Simulation summary

1. copper chromium disulfide (CuCrS2) (R3m): PBEsol+U largest spin moment on one atom 3.144 μB; vs experiment: ordered moment = 2.37 μB (for Cr, by neutron diffraction)
2. MnHgS2 (P3m1): DFT-PBEsol (remark: not the ground state) largest spin moment on one atom 4.262 μB
3. magnesium vanadium oxide MgV2O4 (I41/amd), (001) in-plane biaxial strain of +1%, no out-of-plane cell relaxation: DFT-PBEsol (remark: doubtful: differences from other cells or methods may come from unequal k-meshes, smearings or other settings) largest spin moment on one atom 1.285 μB; vs experiment: unstrained MgV2O4 (I41/amd): ordered moment = 0.7 μB (for V, neutron diffraction)
4. MnGeO4 (Cmmm), +1.5% shear, axes [001] and [010]: DFT-PBE largest spin moment on one atom 2.613 μB, energy relative to the unstrained cell 1.052 meV/atom, shear stress 2.321 GPa
5. lanthanum manganese silicide La3Mn4Si6 (P-3m1): DFT-PBE largest spin moment on one atom 2.390 μB
6. lanthanum cobalt zirconium oxide La3Co5ZrO14 (P1): PBE+U largest spin moment on one atom 3.000 μB
7. RbNiP3O9 (R3), on the lattice of KNiP3O9: DFT-PBE largest spin moment on one atom 1.640 μB
8. gadolinium yttrium nitride GdYN2 (P-6m2), at a pressure of 5 GPa: HSEsol largest spin moment on one atom 6.862 μB